Simulation summary

TiMoRh3Co3 (P4mm), +1.6% biaxial strain in the (001) plane
functional: GGA-PBEsol
volume: 12.7 Å³ per atom

Mn₅FeSn₂ (Amm2, No. 38), P = 5 GPa
functional: GGA-PBEsol
longest distance from Sn to its first shell of neighbours: 2.688 Å
change in volume: -2.639 %

W₄S₇Se (Pm, No. 6), uniaxial [010] strain of +0.5%
functional: rev-vdW-DF2
remark: doubtful
mean electron effective mass: 0.62 electron masses

Ti3NbB4 (Pm), -2.4% biaxial strain in the (010) plane
functional: MACE-MPA-0 (machine-learned potential)
volume: 10.4 Å³ per atom

ZrS2, sheet
functional: r2SCAN meta-GGA
theoretical band gap: 1.58 eV

zhangpeishanite (BaFCl)
functional: GGA-PBE
static dielectric constant: 10.0

Pb₂SnTiO₆ (P4/mmm, No. 123)
functional: GGA-PBE
volume: 13.2 Å³ per atom

Na₂NiCoAs₂ (P4̄m2, No. 115)
functional: GGA-PBE
net magnetic moment: 0.28 μB per atom

SnSiO₄ (Cmmm, No. 65)
functional: GGA-PBEsol
theoretical smallest direct gap: 2.108 eV

MnFe₄Co₃ (Pm, No. 6), uniaxial [001] strain of -1.5%
functional: GGA-PBE
density of states within about 0.2 eV of the Fermi level: 0.880 states/eV per atom
spin polarisation near the Fermi level: 4.13 %
largest spin moment on one atom: 2.567 μB

Ru₇Co (Pmmm, No. 47), +2.4% isotropic strain within the (001) plane
functional: DFT-LDA
density of states within about 0.2 eV of the Fermi level: 1.290 states/eV per atom
spin polarisation near the Fermi level: -3.75 %
largest spin moment on one atom: 0.828 μB

Mn₆PbGaC₂ (P4/mmm, No. 123)
functional: WC
remark: doubtful: it includes the strain energy of another functional's geometry
formation energy: 0.01 eV per atom

half-Heusler YNiSb
functional: GGA-PBE
volume: 21.5 Å³ per atom
lab value: volume = 20.96 Å³/atom (diffraction)

vacancy-ordered double perovskite Cs₂PdI₆, uniaxial [110] strain of -1%
functional: GGA-PBEsol
volume: 38.7 Å³ per atom

K2PtBr4 (P4/mmm)
functional: r2SCAN meta-GGA
mean electron effective mass: 0.73 electron masses

PtNiAl₃ (P3m1, No. 156)
functional: r2SCAN meta-GGA
density of states within about 0.2 eV of the Fermi level: 0.195 states/eV per atom

β-brass (CuZn) (Pm3̄m, No. 221)
functional: PET-MAD-S 1.6 (machine-learned potential)
bulk modulus: 117 GPa
lab value: bulk modulus = 116.2 GPa (298 K, adiabatic)

Sr₂Hg₄TlIn (R3̄m, No. 166), uniaxial [0001] strain of -1.2%
functional: GGA-PBE
density of states within about 0.2 eV of the Fermi level: 0.532 states/eV per atom
energy relative to the unstrained cell: 0.331 meV/atom
uniaxial stress, positive in tension: -0.343 GPa

Ti₂Pt₂GeSi (P4̄m2, No. 115)
functional: GGA-PBEsol
bulk modulus: 174 GPa

HfNb2TiSi4 (R3m)
functional: r2SCAN meta-GGA
density of states within about 0.2 eV of the Fermi level: 0.569 states/eV per atom

ScCd₃Ag₄ (Im3̄m, No. 229), with the lattice vectors of Mg₃ScAg₄
functional: GGA-PBE
mean distance to the nearest neighbour: 2.920 Å
mean distance from the Cd site to its 8 nearest neighbours: 2.920 Å

ZrAl₂Sn (Pmm2, No. 25), uniaxial [100] strain of -2%
functional: GGA-PBE
density of states within about 0.2 eV of the Fermi level: 0.401 states/eV per atom
mean Fermi velocity: 4.882 10⁵ m/s
energy relative to the unstrained cell: 3.674 meV/atom
uniaxial stress, positive in tension: -2.970 GPa

Ga₅AlSb₆ (C222, No. 21), -4.5% isotropic strain within the (001) plane
functional: PET-MAD-S 1.6 (machine-learned potential)
volume: 27.6 Å³ per atom

Pb₂ZrHfO₆ (Cm, No. 8)
functional: GGA-PBE
lattice constant a: 5.975 Å
lattice constant b: 5.905 Å
lattice constant c: 8.407 Å
density: 8.735 g/cm³
mean distance to the nearest neighbour: 2.124 Å
β of the conventional cell: 90.96 °

GaAl₂B₂As₅ (Imm2, No. 44), ε = -3% along [100], all other strain components zero
functional: MACE-MPA-0+D3(BJ) (machine-learned potential)
energy relative to the unstrained cell: 7.510 meV/atom
uniaxial stress, positive in tension: -4.291 GPa

Y7GaN8 (P3m1), on the lattice of In7GaN8
functional: LAK
hole mass (harmonic mean over directions): 2.373 m_e

La₂In (P6₃/mmc, No. 194), (0001) plane strained biaxially by +3%, remaining dimensions unchanged
functional: GGA-PBE
density of states within about 0.2 eV of the Fermi level: 1.689 states/eV per atom

TaNb₂N₃ (Cm, No. 8)
functional: GGA-PBE
density of states within about 0.2 eV of the Fermi level: 0.087 states/eV per atom

vacancy-ordered double perovskite Cs2TeCl6 (Fm-3m), -1% uniaxial strain along [110]
functional: HSE06@PBE
theoretical band gap: 3.40 eV
lab value: unstrained Cs2TeCl6 (Fm-3m): optical gap = 2.51 eV (powder, optical absorption edge)

fluorite-type PbF₂, -2.4% isotropic strain within the (001) plane
functional: GGA-PBEsol
volume: 16.3 Å³ per atom
lab value: unstrained PbF2 (Fm-3m): volume = 17.38 Å³/atom (diffraction)

cubic perovskite SrHfO₃
functional: GGA-PBEsol
mean electron effective mass: 0.46 electron masses

Li₂SbNbO₆ (Amm2, No. 38)
functional: GGA-PBEsol
density: 3.796 g/cm³
mean distance to the nearest neighbour: 1.902 Å
lattice constant a: 5.649 Å
lattice constant b: 6.646 Å
lattice constant c: 7.562 Å
mean distance from the Sb site to its 5 nearest neighbours: 1.965 Å